First-principles data

GGA-PBEsol predicts that Hf24VGe15 in Imm2 has a net magnetization of 0.00 Bohr magnetons per atom.

r2SCAN+rVV10 gives BaSr2MgSi2O8 in P-3m1 a formation energy from the elements of -3.33 eV atom⁻¹.

r²SCAN gives a Si2TiZr2(211) slab in P4/mbm, tetragonal a ΔE_F* (r2SCAN) of -2.90 eV.

r²SCAN predicts that a Mg8NbPd40Sb7(101) slab in I4/mmm, tetragonal has an E_surf of 1.25 J/m2.

the study of doping limits (r2SCAN, against HSE06's band edges) gives Ga2SeSi in I-42d, tetragonal a CBM energy minus n-type Fermi-level pinning energy of 0.49 eV, a p-type pinning level E_pin − E_VBM of 0.33 eV and a larger of the n-type and p-type doping limits of 0.49 eV.

r²SCAN gives Fe3O8Zr in Immm, orthorhombic a net magnetization of 0.00 Bohr magnetons per atom.

r²SCAN gives GeSc3Se2 in Immm, orthorhombic an average volume per atom of 20.7 Å³ per atom.

GGA-PBEsol gives N5Sc4Ti in Immm, orthorhombic a formation energy from the elements of -2.05 eV atom⁻¹.

r²SCAN gives a Hf3InRu4(211) slab in Im-3m, cubic an E_surf of 2.59 J/m2.

HSE gives chalcopyrite AgInS2 in I-42d, tetragonal a formation energy from the elements of -0.56 eV atom⁻¹.

a search for hops corrected in HSE06 (with a learned potential, which alone relaxed some or all structures) gives pyrochlore Ge2In2O7 an E_m(V_O) for 3D percolation (HSE06) of 0.50 eV.

r²SCAN predicts that an As4CdSi2Zn(103) slab in I-4, tetragonal (remark: may be polar) has an E_surf of 0.79 J/m2.

As measured, InAs0.50Sb0.50 (alloy, zinc blende, F-43m) has a band gap of 0.11 eV (film, 5 K, magneto-infrared transmission). QSGW predicts that In2SbAs in P-4m2 has a smallest direct gap from quasiparticle self-consistent GW of 0.28 eV.

r²SCAN predicts that Hf3ZrN4 in P63/mmc has a K_0 of 272 GPa.

r²SCAN predicts that interstitial He in Fe3AlSi2 in P4/mmm has a binding energy (BE) of one additional He atom of -4.94 eV, a volume change on inserting one He atom of 6.6 Å^3 and a change in total magnetic moment of the cell on adding one He atom of 0.00 Bohr magnetons.

r²SCAN predicts that Mg3O8V2 in Cmce, orthorhombic has an electron polaron level below the CBM of 1.73 eV, an electron self-trapping energy of 0.79 eV and an energy gain from electron self-localization on a metal or metalloid atom of 0.79 eV.